## tetragonal F5 Fe1 Rb2 (space group P4/mmm), +1.5% [001] uniaxial strain
hybrid DFT (HSE06) results
volume: 20 A^3/atom
measured: unstrained F5 Fe1 Rb2 (Pnma): volume = 16.48 Å³/atom (diffraction)

## HfZrMoS6 (space group P-31c)
rev-vdW-DF2 results
remark: doubtful: the cells may be in different spin or electronic states, so their differences needn't come from the stated change
volume: 20 A^3/atom

## orthorhombic Sb3 Sc3 Te1 Y1 (space group Immm), ordered Immm structure with 42% unlike-atom pairs
DFT-PBEsol results
volume: 26 A^3/atom

## monoclinic ordered Sr0.5Ca0.5Se2 (space group C2/m)
MACE-MPA-0 (machine-learned potential) results
volume: 29 A^3/atom